Computed values

Calculations on V$_{3}$WS$_{8}$ in P-6m2, #187 (fixed WMo$_{3}$S$_{8}$ cell) with rVV10 yield a lowest Γ-point phonon frequency excluding acoustic modes (imaginary reported as negative) of 14.81 cm-1.
Calculations on SbSI in P3m1, #156 with r2SCAN0 yield a calculated lowest direct band-gap energy E$_{dir}$ of 2.906 eV. Measurements on SbSI (phase not stated) find a smallest direct gap of 2.03 eV (thermoabsorption).
Calculations on NiFe$_{2}$W in P4/mmm, #123 with AM05 (remark: doubtful: it includes the strain energy of another functional's geometry) yield a formation energy of -0.02 eV/atom.
With SevenNet-l3i5 (machine-learned potential), we obtain for Ag2CdZn3AlGaS8 in P1 a mean atomic volume of 21.8 Å³ per atom.
With DFT-r2SCAN, we obtain for CsKPdH2 in R3m a mean atomic volume of 29.3 Å³ per atom.
Calculations on VIn$_{3}$O$_{4}$ in Imm2, #44 with SG4 yield a harmonic mean of the directional hole effective masses of 0.343 m0.
With PET-OMat-S (machine-learned potential), we obtain for Mg$_{3}$BN$_{3}$ in P6$_{3}$/mmc, #194 (pressurized to 8 GPa) a mean atomic volume of 11.8 Å³ per atom. Measurements on Mg3BN3 (P63/mmc) at ambient pressure find a volume of 12.46 Å³/atom (diffraction).
Calculations on tungstenite (WS$_{2}$) in P6$_{3}$/mmc, #194 (applied [0001]–[1-100] shear of +2.25%) with PET-MAD-S 1.6+D3(BJ) (machine-learned potential) (remark: without LO-TO splitting) yield a highest optical phonon frequency at Γ of 424 cm-1. As measured, unstrained WS2 (P63/mmc) has a highest zone-centre phonon of 438.3 cm⁻¹ (powder, 300 K, infrared reflectance).